{"formula": "Bi2CdTe3", "sg": "P-3m1", "xc": "r²SCAN", "net spin moment [μB/atom]": 0.00}
{"formula": "Rh2ZrGa", "sg": "I4/mmm", "xc": "r²SCAN", "mean atomic volume [Å^3/atom]": 15.5}
{"formula": "δ-HfN", "xc": "r²SCAN+rVV10", "heat of formation [eV per atom]": -1.97, "measured": "formation enthalpy -88.2 kcal/mol (B1, 298 K)"}
{"formula": "Li3Ge4Br11", "sg": "P-1", "xc": "r²SCAN", "theoretical direct gap Eg^dir [eV]": 3.06}
{"formula": "Zr5BP3", "sg": "P6_3/mcm", "xc": "a learned potential, quasi-harmonic to first order, on a structure that the potential relaxed and DFT didn't", "αL (directional avg., 300 K, ML potential) [10⁻⁶/K]": 7.7, "mean linear thermal expansion coefficient from 300 to 1000 K predicted by a machine-learning potential [10⁻⁶/K]": 8.4, "mean Grüneisen constant at 300 K using a machine-learned force field": 1.71, "αV KT (300 K, ML potential) [MPa/K]": 3.80, "MLIP-predicted coefficient of thermal expansion αa at 300 K [10⁻⁶/K]": 5.9, "linear thermal expansivity parallel to b at T = 300 K (machine-learned force field) [10⁻⁶/K]": 5.9}
{"formula": "KLaHgSe3", "sg": "R3m", "xc": "r²SCAN+rVV10", "crystal density [g/cm^3]": 5.52, "cohesive energy [eV per atom]": 3.77}
{"formula": "Au2S", "sg": "Pbcm", "case": "temperature: 300, carriers: holes, doping: 19", "xc": "r²SCAN", "polar optical phonon scattering rate of holes in the pure crystal at 300 K [per ps]": 3.6, "ε∞ used in AMSET": 7.9}
{"formula": "PbSnCl2F2", "sg": "Pmn2_1", "xc": "r²SCAN+rVV10", "net spin moment [μB/atom]": 0.00}
{"formula": "CaPdH", "sg": "P4/mmm", "xc": "anisotropic Eliashberg theory in PBEsol", "superconducting critical temperature Tc (anisotropic Migdal–Eliashberg) [K]": 0.2}
{"formula": "MgZrS2", "sg": "P4/mmm", "xc": "r²SCAN", "plasma energy (minimum over polarisation directions) [eV]": 1.86, "solar-weighted absorptance of a planar surface [%]": 39, "LSPR quality factor −ε′/ε″ (λ = 633 nm)": 1.05, "633 nm reflectivity [%]": 61, "T_vis (daylight, 10 nm thick film) [%]": 66, "polarization contrast in reflectance at 633 nm [points]": 6}
{"formula": "PbSc2Br4Cl4", "sg": "P2", "xc": "rev-vdW-DF2", "crystal density [g/cm^3]": 3.82}
{"formula": "NbZnAl2", "sg": "P4/mmm", "xc": "anisotropic Eliashberg theory in r²SCAN", "Tc within anisotropic Migdal-Eliashberg theory at the r2SCAN level [K]": 0.9}
{"formula": "RbZnF3", "sg": "P6_3/mmc", "xc": "r²SCAN", "crystal density [g/cm^3]": 4.29, "formation energy with respect to competing phases [meV atom⁻¹]": 67, "cohesive energy [eV per atom]": 3.72}
{"formula": "Pb2Bi2Se5", "sg": "P-3m1", "xc": "r²SCAN+rVV10", "net spin moment [μB/atom]": 0.00}
{"formula": "SnB2O3F2", "sg": "P31m", "xc": "r²SCAN", "heat of formation [eV per atom]": -2.52}
{"formula": "Li2ZnTi3O8", "sg": "R3m", "xc": "r²SCAN", "net spin moment [μB/atom]": 0.00}
{"formula": "BiAlCl6", "sg": "P-31c", "xc": "r²SCAN+rVV10", "heat of formation [eV per atom]": -1.51}
{"formula": "Bi2O2Se", "sg": "P-3", "xc": "G0W0 from r²SCAN (with r²SCAN's spin-orbit coupling added)", "smallest direct bandgap in single-shot GW (G₀W₀) with spin–orbit effects [eV]": 2.09, "lowest direct bandgap relative to the fundamental bandgap (one-shot GW with spin-orbit interaction) [eV]": 0.14}
{"formula": "LiAlMo2O8", "sg": "P2", "xc": "r²SCAN", "static relative permittivity": 18.3}
{"formula": "Cs3Na2TaO5", "sg": "P-1", "xc": "r²SCAN", "lattice contribution to the thermal conductivity at 300 K, maximized over direction (Boltzmann equation, r2SCAN functional) [W m⁻¹ K⁻¹]": 0.88, "Λ50 at 300 K (phonon BTE, r2SCAN) [nm]": 3.4, "direction-averaged phonon thermal conductivity of the isotopically pure crystal at 300 K from the Boltzmann transport equation with r2SCAN [W m⁻¹ K⁻¹]": 0.73, "proportion of heat-carrying phonon scattering due to four-phonon interactions in an r2SCAN BTE calculation at 300 K [%]": 14}
{"formula": "NaLi3I4", "sg": "Pca21", "xc": "r²SCAN", "minimum principal strain per unit electric field along the polar axis [pC/N]": -18.3, "maximum thickness-shear mode (TSM) coupling k² [%]": 17.5, "maximum e31,f [C/m2]": 0.35, "maximum piezoelectric energy-harvesting FOM (e31,f)²/(ε_0ε_r) [GPa]": 2.3}
{"formula": "Lu4Ir2Sb3", "sg": "P-3m1", "xc": "r²SCAN", "remark": "the magnetic order is undecided", "net spin moment [μB/atom]": 0.08}
{"formula": "ThIrSi3", "sg": "I4mm", "xc": "r²SCAN", "heat of formation [eV per atom]": -0.85}
{"formula": "LiAsF6", "sg": "Fm-3m", "xc": "r²SCAN", "remark": "without LO-TO splitting", "highest optical phonon frequency at Γ [1/cm]": 691, "measured": "LiAsF6 (R-3): highest zone-centre phonon 712 cm⁻¹ (powder, infrared absorption)"}
{"formula": "CsLi2Cl3", "sg": "I4/mmm", "xc": "r²SCAN+rVV10", "mean atomic volume [Å^3/atom]": 23.5}
{"formula": "K3LuSi2O6(OH)2", "sg": "P-1", "xc": "PBEsol", "mean atomic volume [Å^3/atom]": 13.0}
{"formula": "BaTaMoP2", "sg": "I-4m2", "xc": "r²SCAN", "mean atomic volume [Å^3/atom]": 21.5}
{"formula": "Sc2GaC", "sg": "P63/mmc", "xc": "r²SCAN+rVV10", "crystal density [g/cm^3]": 4.17, "formation energy with respect to competing phases [meV atom⁻¹]": 75, "cohesive energy [eV per atom]": 5.43, "Fermi-level density of states [per eV per atom]": 0.60}
{"formula": "Rh3Te4", "sg": "C2/m", "xc": "r²SCAN", "crystal density [g/cm^3]": 8.75, "formation energy with respect to competing phases [meV atom⁻¹]": -2, "cohesive energy [eV per atom]": 4.06, "Fermi-level density of states [per eV per atom]": 0.41}
{"formula": "Li2LaAl4", "sg": "R-3m", "xc": "PBEsol", "net spin moment [μB/atom]": 0.00}
{"formula": "LiNbO3-type ZnSnO3", "xc": "HSE06", "theoretical direct gap Eg^dir [eV]": 3.19, "measured": "band gap 3.4 eV"}
{"formula": "CuScS2", "sg": "Pnma", "xc": "DD-r²SCANH with spin-orbit coupling", "theoretical bandgap energy [eV]": 2.11, "measured": "CuScS2 (P3m1): band gap 2.05 eV (powder, diffuse reflection spectroscopy)"}